We ran HSE06 on NbLaBa₂O₆ in #12 and found that its calculated smallest direct gap is 4.674 eV. When La₃CAs in #221 (at the lattice parameters of La₃CSb) is calculated with HISS+SOC, the calculated band gap is 0.00 eV. When ordered Sc₀.₅Al₀.₅N in #65 is calculated with r2SCAN, the energy of formation is -1.70 eV/atom. We ran HSE06 on Ga₃Ni₂Pt in #123 and found that its bulk modulus is 175 GPa. When 8H-ZnS in P63mc (-1.2% biaxial strain in the (10-10) plane) is calculated with r2SCAN+D3(BJ), the energy relative to the unstrained cell is 2.518 meV/atom and the mean in-plane stress, positive in tension is -1.749 GPa. When LaF₂I in #166 is calculated with CHGNet 0.3.0+D3(BJ) (machine-learned potential), the volume is 22.6 Å³/atom. We ran HSE06 on stannite Cu2HgSiTe4 in I-42m and found that its calculated band gap is 0.87 eV. When MoTiSiGe3 in C2 (-1.5% biaxial strain in the (010) plane) is calculated with BEEF-vdW (remark: doubtful), the energy relative to the unstrained cell is 7.244 meV/atom. When PtFe₇ in #229 (at the lattice parameters of Fe₇Ni) is calculated with PBEsol, the lowest optical phonon at the zone centre (negative if imaginary) is 127.3 cm⁻¹. When Au₂AgMnS₄ in #121 is calculated with PBEsol, the density of states within about 0.4 eV of the Fermi level is 0.481 states/eV per atom, the spin polarisation near the Fermi level is 45.70 %, the highest zone-centre vibration of the computed cell is 394.8 cm⁻¹ and the largest spin moment on one atom is 2.021 μB. We ran HSE06 on ordered Na₀.₇₅Li₀.₂₅HS in #1 (at the lattice parameters of Na₃LiH₄Se₄) and found that its calculated band gap is 4.23 eV. When Cd3Zn2S3Se2 in R3m is calculated with HISS, the calculated smallest direct gap is 2.593 eV. When Ga₃Ni₃Co₃Zr₂Hf in #44 is calculated with HSE06, the calculated band gap is 0.00 eV. We ran r2SCAN0 on Al₃NPAs in #44 (under 7.5 GPa) and found that its calculated band gap is 2.30 eV. We ran PBEsol on VZr₃N₄ in #25 and found that its density of states within about 0.2 eV of the Fermi level is 0.478 states/eV per atom, its shear modulus (Hill average) is 140.1 GPa, its Young's modulus (Hill average) is 358.5 GPa, its Poisson's ratio (Hill average) is 0.280, its longitudinal speed of sound in a polycrystal is 7.972 km/s and its transverse speed of sound in a polycrystal is 4.409 km/s. When AlCdAsSe in #160 (biaxially strained by -1% in the (0001) plane) is calculated with r2SCAN, the energy relative to the unstrained cell is 2.106 meV/atom and the mean in-plane stress, positive in tension is -1.240 GPa. We ran PBEsol on D03 Fe₃Ge (biaxially strained by +1% in the (110) plane) and found that its calculated band gap is 0.00 eV. We ran HSE03 on La4Sc in R-3m (at 1 GPa) and found that its volume is 34.3 Å³/atom. When Al₂V₃Ti₃C₄ in #164 is calculated with PET-MAD-S 1.6 (machine-learned potential), the bulk modulus is 159 GPa. We ran r2SCAN+rVV10 on Pt₅Co in #123 and found that its density of states within about 0.2 eV of the Fermi level is 1.132 states/eV per atom, its spin polarisation near the Fermi level is -24.04 % and its largest spin moment on one atom is 2.240 μB. When BN in P-6m2 (-4.5% uniaxial strain along [1-100]) is calculated with rVV10 (remark: without LO-TO splitting), the top optical phonon is 1455 cm-1. When unstrained BN (hexagonal layered (h-BN), P63/mmc) is measured, the highest zone-centre phonon is 1365 cm⁻¹ (powder, Raman spectroscopy). When Cu2O in Pn-3m (+1.5% uniaxial strain along [111]) is calculated with PBEsol (remark: without LO-TO splitting), the top optical phonon is 656 cm-1. In the lab, unstrained Cu2O (Pn-3m) shows a highest zone-centre phonon of 79 meV (Γ4- (Γ15-) mode). When ordered Hf₀.₅Zr₀.₅O₂ in #119 (biaxially strained by -1.5% in the (001) plane) is calculated with HSE06, the calculated band gap is 5.91 eV. We ran HSE06 on GaScBaTe₄ in #111 and found that its calculated smallest direct gap is 2.540 eV. When In₂Mn in #123 is calculated with PBEsol, the lowest optical phonon at the zone centre (negative if imaginary) is 84.96 cm⁻¹. We ran PET-MAD-S 1.6 (machine-learned potential) on Ag2HgSnS4 in I-42m and found that its volume is 24.8 Å³/atom. We ran PBEsol+SOC on Cu₂NiCa in #160 and found that its density of states within about 0.2 eV of the Fermi level is 0.457 states/eV per atom and its mean Fermi velocity is 5.526 10⁵ m/s. We ran MACE-MPA-0 (machine-learned potential) on Rb₃ClIBr in #44 and found that its energy of mixing from Rb3ClBr2 and Rb3ClI2 in the Immm structure is 3.645 meV/atom. When CsNaS2 in Imm2 is calculated with HSE06, the energy of formation is -0.87 eV/atom. When Y3AgO6 in P2/m is calculated with MACE-MPA-0 (machine-learned potential), the volume is 14.0 Å³/atom. We ran MS2 on Sn₃Ni₂ in #194 and found that its energy of formation is -0.29 eV/atom. When TiAg₂MgSe₄ in #82 is calculated with LDA, the calculated band gap is 0.96 eV.